formula & space group & system & method & remark & result & experimental value \\
\hline
Ni2In-type MnCoGe & - & uniaxially strained by +3% along [11$\bar{2}$0], zero transverse strain & DFT (r2SCAN) & - & magnetic moment 1.46 μB/atom & unstrained MnCoGe (Ni2In type, P63/mmc): saturation moment per atom 0.9 μB \\
orthorhombic TiAlNb$_{2}$O$_{8}$ & No. 21 & - & DFT (r2SCAN) & - & density 4.543 g/cm³; mean distance to the nearest neighbour 1.947 Å; lattice constant a 5.435 Å; lattice constant b 9.622 Å; lattice constant c 5.434 Å; mean distance from Ti to its 6 nearest neighbours 1.975 Å & - \\
monoclinic YInSc$_{2}$B$_{2}$N$_{6}$ & No. 8 & - & hybrid DFT (HSE06) & - & volume 11.3 Å³/atom & - \\
trigonal Sc$_{3}$Ru$_{2}$Rh & No. 164 & - & PET-OMAD-S (machine-learned potential) & - & volume 15.9 Å³/atom & - \\
rhombohedral Y$_{2}$Cu$_{3}$Zn & No. 166 & - & r2SCAN+SOC & - & density of states within about 0.2 eV of the Fermi level 0.655 states/eV per atom & - \\
GeSi9 & R3m & - & DFT (r2SCAN) & - & hole mass (harmonic mean over directions) 0.209 m_e & - \\
orthorhombic ordered Si$_{0.5}$Ge$_{0.5}$ & No. 44 & external pressure of 1 GPa & DFT (r2SCAN) & - & theoretical smallest direct gap 0.533 eV & - \\
monoclinic Al$_{2}$BiSbTe$_{4}$ & No. 10 & external pressure of 2 GPa & MACE-MPA-0 (machine-learned potential) & doubtful: it relaxed to a cell whose proportions differ from the given one's by over 8%; without LO-TO splitting & highest zone-center phonon 251 cm-1 & - \\
Sc4Te3SeS3 & C2 & - & DFT (PBEsol) & - & theoretical band gap 0.84 eV & - \\
tetragonal V$_{4}$CrFe & No. 123 & - & PET-OMAD-S (machine-learned potential) & - & lowest optical phonon at the zone centre (negative if imaginary) 114.5 cm⁻¹ & - \\
trigonal Al$_{2}$B$_{2}$P$_{3}$As & No. 156 & shear strain of +3% between the [0001] and [11$\bar{2}$0] directions & DFT (PBEsol) & - & lowest optical phonon at the zone centre (negative if imaginary) 56.55 cm⁻¹ & - \\
orthorhombic GaAl$_{2}$N$_{3}$ & No. 44 & external pressure of 5 GPa & DFT (r2SCAN) & - & lowest optical phonon at the zone centre (negative if imaginary) 220.8 cm⁻¹; mean electronic relative permittivity 4.558; long-wavelength refractive index (mean over directions) 2.135 & GaAl2N3 (alloy, P63mc): refractive index 2.176 (film, in the basal plane, prism coupling at 632.8 nm) \\
rhombohedral ordered HgS$_{0.25}$Se$_{0.75}$ & No. 160 & in the Cd$_{4}$SSe$_{3}$ lattice & HSEsol & - & theoretical band gap 0.00 eV & - \\
tetragonal AgZn$_{2}$InO$_{4}$ & No. 121 & - & hybrid DFT (HSE06) & - & theoretical smallest direct gap 1.184 eV & - \\
orthorhombic CdZn$_{3}$Te$_{2}$Se$_{2}$ & No. 38 & - & DFT (PBEsol) & - & electron effective mass 0.07 m_e & - \\
tetragonal NbRh$_{2}$Zn & No. 139 & - & hybrid DFT (HSE06) & - & elastic constant C13 199.3 GPa; elastic constant C33 320.6 GPa; elastic constant C44 113.9 GPa; Poisson's ratio (Hill average) 0.326; longitudinal speed of sound in a polycrystal 5.790 km/s; transverse speed of sound in a polycrystal 2.939 km/s & - \\
tetragonal ordered Mg$_{0.5}$Zn$_{0.5}$O & No. 129 & +1.5% [100] uniaxial strain & DFT (PBEsol) & - & theoretical band gap 1.95 eV & Mg0.5Zn0.5O (alloy): band gap 4.5 eV (film, metastable solid solution) \\
orthorhombic V$_{2}$Rh$_{3}$ & No. 71 & external pressure of 8 GPa & DFT (r2SCAN) & without LO-TO splitting & highest zone-center phonon 283 cm-1 & - \\
cubic TaFeCoSi & No. 216 & - & DFT (PBEsol) & - & bulk modulus 252 GPa & - \\
monoclinic Ag$_{2}$P$_{2}$O$_{7}$ & No. 12 & shear strain of +2.25% between the [001] and [010] directions & DFT (r2SCAN) & without LO-TO splitting & highest zone-center phonon 1111 cm-1 & - \\
MgAuZn2 & P4/mmm & - & DFT (PBEsol) & - & resistivity at 300 K 6.6 μΩ cm & - \\
cubic LuNi$_{4}$Au & No. 216 & - & vdW-DF & - & theoretical band gap 0.00 eV & - \\
orthorhombic NaNCO & No. 63 & - & rVV10 & - & formation energy -0.32 eV/atom & - \\
rhombohedral KYIn$_{2}$Br$_{6}$ & No. 146 & - & hybrid DFT (HSE06) & - & elastic Debye temperature 94.58 K & - \\
Mn2FeSi & P4/mmm & - & vdW-DF-cx & - & volume 10.7 Å³/atom & - \\
tetragonal Zr$_{2}$Ge & No. 129 & - & DFT (r2SCAN) & - & density of states within about 0.2 eV of the Fermi level 0.633 states/eV per atom; Drude plasma energy (mean over directions) 3.788 eV; Drude plasma energy (in the basal plane) 4.098 eV; Drude plasma energy (along c) 3.072 eV; resistivity times mean free path, ρλ (mean over directions) 16.03 10⁻¹⁶ Ω m²; resistivity times mean free path, ρλ (in the basal plane) 14.24 10⁻¹⁶ Ω m² & - \\
tetragonal Ni$_{8}$Ga & No. 139 & - & PET-OMat-S (machine-learned potential) & - & bulk modulus 195 GPa & - \\
KNa2Hg3SbP & R3m & on the lattice of KNa2Au3SbP & DFT (PBEsol) & - & lowest optical phonon at the zone centre (negative if imaginary) -73.92 cm⁻¹ & - \\
tetragonal CdIn$_{2}$Te$_{4}$ (cadmium indium telluride) & No. 87 & - & DFT (LDA) & - & theoretical band gap 0.28 eV & CdIn2Te4 (I-4): band gap 1.15 eV (293 K, indirect, unpolarized, optical absorption) \\
Cd2SnSiP4 & I-42m & - & SG4 & doubtful: the gap is so narrow that the bands may be inverted & hole mass (harmonic mean over directions) 0.139 m_e & - \\
rhombohedral AgNaSn$_{2}$Cl$_{6}$ & No. 146 & - & DFT (PBEsol) & - & elastic constant C13 13.53 GPa; elastic constant C33 18.74 GPa; elastic constant C44 4.00 GPa; Poisson's ratio (Hill average) 0.432; longitudinal speed of sound in a polycrystal 2.458 km/s; transverse speed of sound in a polycrystal 0.851 km/s & - \\
trigonal VNb$_{2}$ & No. 164 & - & PET-OMat-S (machine-learned potential) & - & elastic constant C11 177.2 GPa; elastic constant C12 167.1 GPa; elastic constant C13 152.1 GPa; elastic constant C33 194.7 GPa; elastic constant C44 24.53 GPa & - \\